| formula | symmetry | system | method | theoretical VBM–CBM gap [eV] | experiment |
|---|---|---|---|---|---|
| tetragonal BaO2 | I4/mmm | - | GW (G₀W₀@PBEsol) | 4.0 | - |
| CuZnS2 | Pmc21 | -1.5% uniaxial strain along [100] | PBE+D3 | 0.0 | - |
| Ni5S8 | C2/m | - | DFT-PBE | 0.0 | - |
| Ti2CN | Cmmm | +1.5% shear strain between [100] and [010] | DFT-r2SCAN | 0.0 | - |
| SnSe2 | - | 2D slab | DFT-r2SCAN | 1.1 | - |
| MgSc2GeO6 | P21/c | at 15 GPa | DFT-PBEsol | 4.6 | - |
| Ta2Mo2Ge3Si5 | Amm2 | on the lattice of V2Mo2Ge3Si5 | RPBE | 0.0 | - |
| gamma-MgH2 | Pbcn | +2% biaxial strain in the (001) plane | vdW-DF-cx | 3.8 | - |
| MnRuCo2Pb2 | P-3m1 | +1.5% uniaxial strain along [1-100], other dimensions held | DFT-PBEsol | 0.0 | - |
| CsHgAs3O6 | R3 | - | HSE06@PBE | 2.7 | - |
| alpha-Na2MoO4 | - | - | HSE06@PBE | 6.3 | optical gap = 4.57 eV (absorption edge from [F(R)hv]^2 plot, UV-Vis diffuse reflectance) |
| 3R-MoSSe | - | -3% biaxial strain in the (0001) plane | HSE06@PBE | 1.2 | MoSSe (P3m1): optical gap = 1.68 eV (film, 1 layer, photoluminescence) |
| SnSi2 | P3m1 | on the lattice of GeSi2 | DFT-PBEsol | 0.0 | - |
| Na2CaOF2 | P4/mmm | - | PBE+D3 | 2.2 | - |
| CdMgSSe | P3m1 | +1.5% biaxial strain in the (0001) plane | GW (G₀W₀@PBE) | 2.6 | - |
| Ti3SiO8 | Pm | - | DFT-HSE06 | 4.3 | - |
| Cs2Pt3S2Se2 | Fmm2 | -3% uniaxial strain along [100] | DFT-PBEsol | 1.4 | - |
| ordered ZnS0.5Se0.5 | P3m1 | +3% biaxial strain in the (0001) plane | DFT-PBE | 1.5 | - |
| HfZr2SiO8 | Amm2 | on the lattice of HfZr2GeO8 | DFT-HSE06 | 5.0 | - |
| Si3P4 | P63/m | at 4 GPa | DFT-PBEsol | 0.0 | - |
| Hf2Se3S | - | sheet | HSE06@PBE | 1.3 | - |
| L21 Rh2CuSn | - | - | DFT-PBE | 0.0 | - |
| Cs2NaAlF6 | Fm-3m | - | DFT-HSE06 | 9.8 | - |
| GeNb2O6 | R3 | - | RPBE | 2.0 | - |
| ordered In0.375Al0.625Sb | P3m1 | - | HSE06@PBE | 0.9 | - |
| InGaN2 | P-4m2 | - | DFT-HSE06 | 1.5 | In0.5Ga0.5N (alloy, wurtzite, P63mc): band gap = 1.75 eV (film, 295 K, optical absorption) |
| Na2AgI3 | P-3m1 | +1.6% biaxial strain in the (0001) plane, other dimensions held | HSE06@PBE | 3.5 | - |
| Sc3Zn2CdGa3O12 | Cm | -3% uniaxial strain along [010], other dimensions held | DFT-HSE06 | 4.0 | - |
| Zr2TaNb2N5 | R3m | - | DFT-PBE | 0.0 | - |
| ordered W0.25Mo0.75O3 | Pm | - | DFT-PBE | 1.3 | - |
| ferroelectric LiNbO3 | R3c | - | DFT-r2SCAN | 3.9 | optical gap = 3.8 eV (single crystal, onset of fundamental absorption, approximate) |
| AlIn2GaAs4 | P-42m | -0.8% uniaxial strain along [001] | HSE06@PBE | 1.0 | - |